DFT results

* orthorhombic Cd3S2Se in Fdd2, No. 43: DFT-r2SCAN net moment 0.00 μB/atom
* Heusler AlCu2Hf in Fm-3m, No. 225: DFT-r2SCAN energy of formation -0.36 eV/atom
* tetragonal Ba3O5Sc2Te in P4/mmm, No. 123: r²SCAN, harmonic lowest optical phonon at Γ (negative if imaginary) by r2SCAN 66 cm⁻¹, highest phonon at Γ without the LO shift by r2SCAN 725 cm⁻¹, lowest phonon among the waves that double the cell (negative if imaginary) by r2SCAN 35 cm⁻¹, most imaginary phonon (negative, or 0 if there is none) by r2SCAN 0 cm⁻¹, top of the phonon spectrum by r2SCAN 788 cm⁻¹, mean phonon frequency by r2SCAN 245 cm⁻¹
* Ta2TeS3 in Imm2: DFT-r2SCAN energy of formation -0.99 eV/atom
* orthorhombic Ge15Hf24Zn in Imm2, No. 44: DFT-r2SCAN shear modulus 91 GPa, Young's modulus 225 GPa
* delta-Ga3Ni5(110) slab, spin-unpolarized: DFT-r2SCAN surface energy 1.84 J/m2
* tetragonal RhTi in P4/mmm, No. 123: DFT-r2SCAN volume 14.7 Å³/atom; vs experiment: volume 14.60 Å³/atom (diffraction)
* RuZn3 in I4/mmm: DFT-r2SCAN shear modulus 72 GPa, Young's modulus 187 GPa
* triclinic Nb2O11Sr6(1-13) slab in P1, No. 1: DFT-r2SCAN surface energy 1.04 J/m2
* cubic GdPd3 in Pm-3m, No. 221: DFT-r2SCAN bulk modulus 135 GPa
* monoclinic Hg8O16PbZn7 in C2/m, No. 12: r²SCANh energy of formation -0.91 eV/atom
* LuMoO4 in P-1: DFT-HSE06 volume 12.7 Å³/atom
* Cd3PCl3 in P-3m1: DFT-HSE06 complexity factor of the holes in HSE06 0.8, hole mass in HSE06, in the lightest direction 17.05 mₑ, least vertical distance from the holes' band to the next, near its edge, in HSE06 0.02 eV, assured complexity factor of the holes in HSE06 0.8, assured density-of-states mass of the holes in HSE06 15.69 mₑ
* tetragonal ordered Mg0.5Cd0.5SnSb2 in I-4, No. 82: r²SCAN+rVV10 computed band gap 0.41 eV
* Mg3Al4Hf(HPO4)4(PO4)4·8H2O in P1: DFT-r2SCAN net moment 0.00 μB/atom
* cubic La3OTl(111) slab in Pm-3m, No. 221: r²SCAN+rVV10 work function 3.26 eV
* monoclinic Al3GaGe2W3(001) slab in C2, No. 5, slab: large: RPBE adsorption energy of F by RPBE -1.23 eV
* monoclinic IrSbSe4(100) slab in C2/m, No. 12: band alignment in G0W0 (on r²SCAN's bands) ionisation energy by G0W0 at the most stable face 6.05 eV, electron affinity by G0W0 5.06 eV
* tetragonal CoLaSi3 in I4mm, No. 107: r²SCAN+rVV10 net moment 0.00 μB/atom
* Na3AgSe2 in Ibam: DFT-r2SCAN computed least direct gap 1.58 eV
* La5AgTe4 in I4/m, elements: metals: DFT-r2SCAN energy of the cheapest swap of two unlike atoms 0.13 eV
* orthorhombic Cu2S2SeSn(100) slab in Cmc21, No. 36: HSE06, as a correction to r²SCAN+rVV10 (remark: about 0.3 eV more on a face of like energy) ionisation energy by HSE06 5.39 eV, electron affinity by HSE06 at the most stable face 4.52 eV
* rhombohedral B36MgSc8Ti9 in R-3m, No. 166: DFT-r2SCAN energy of formation -0.96 eV/atom
* Hf24CrGe15 in Imm2: DFT-r2SCAN net moment 0.06 μB/atom
* orthorhombic HfIrV(111) slab in Cmcm, No. 63: DFT-r2SCAN surface energy 2.71 J/m2
* Bi3SbO7 in P-1, neutral O vacancy: DFT-r2SCAN change of the net moment by a vacancy 0.00 μB
* tetragonal Ag3SnTe4 in I-42m, No. 121: r²SCAN+rVV10 shear modulus 9 GPa, Young's modulus 25 GPa
* orthorhombic DyRhZn in Pnma, No. 62: DFT-r2SCAN energy of formation -0.79 eV/atom
* Cu3TaTe2Se2 in Cmm2, (010) surface: r²SCAN+rVV10 surface energy 0.74 J/m2
* NbWB in Cmcm, (111) surface: DFT-r2SCAN (remark: on (111), next to Nb and W) barrier to splitting adsorbed H2O in r2SCAN 0.52 eV, energy of H2O's fragments side by side in r2SCAN -2.73 eV, transition-state energy for splitting H2O in r2SCAN -0.412 eV
* orthorhombic CdN2Si in Pna21, No. 33: G0W0@r²SCAN computed excess of the least direct gap over the band gap by G0W0, before the exciton 0.55 eV
* orthorhombic Fe3Ge2Ho in Pnma, No. 62: DFT-r2SCAN bulk modulus 112 GPa